L12 Cu3Ag in Pm-3m
functional: optB86b-vdW
volume: 13.1 Å³ per atom

K$_{2}$Ta$_{2}$Se$_{3}$S in P3m1
functional: PET-OMat-S (machine-learned potential)
volume: 22.3 Å³ per atom

Pb2CSn in Ama2
functional: PET-OMAD-S (machine-learned potential)
volume: 25.5 Å³ per atom

FePd$_{2}$PtNi$_{4}$ in P2/m
functional: MACE-MPA-0 (machine-learned potential)
volume: 13.0 Å³ per atom

ZnNi$_{3}$S$_{4}$ in P-43m
functional: r²SCAN
volume: 16.6 Å³ per atom

FePd$_{3}$Ni$_{12}$ in P4/mmm
functional: PBEsol
volume: 11.3 Å³ per atom

AlB2-type CrB2 in P6/mmm
functional: r²SCAN
volume: 7.8 Å³ per atom
experimental value: volume = 7.82 Å³/atom (diffraction)

Cs$_{2}$LiGaF$_{6}$ in Fm-3m
functional: LDA
volume: 14.3 Å³ per atom
experimental value: Cs2LiGaF6 (P-3m1): volume = 17.20 Å³/atom (diffraction)

Rh$_{3}$CoCu$_{6}$Al$_{2}$ in Cm
functional: HSE06
volume: 12.8 Å³ per atom

PbSiOSe$_{2}$ in P2$_{1}$2$_{1}$2$_{1}$
functional: SOGGA
volume: 24.0 Å³ per atom

Co$_{4}$AgPd in P4/mmm
functional: PBEsol
volume: 12.2 Å³ per atom

HfTeSe$_{4}$ in C2/m
functional: HSE06+D3(BJ)
volume: 24.7 Å³ per atom

Ga$_{4}$Al$_{4}$TeSe$_{7}$ in P3m1, -1.5% biaxial strain in the (0001) plane
functional: r²SCAN+D3(BJ)
volume: 24.8 Å³ per atom

La$_{4}$AsTe$_{3}$ in R-3m
functional: PBEsol
volume: 31.5 Å³ per atom

CCl$_{3}$F$_{3}$Pb in C2/m
functional: r²SCAN+D3(BJ)
volume: 24.0 Å³ per atom

Tl$_{2}$GeSe$_{3}$ in P-1, +1.5% biaxial strain in the (001) plane
functional: r²SCAN
volume: 31.1 Å³ per atom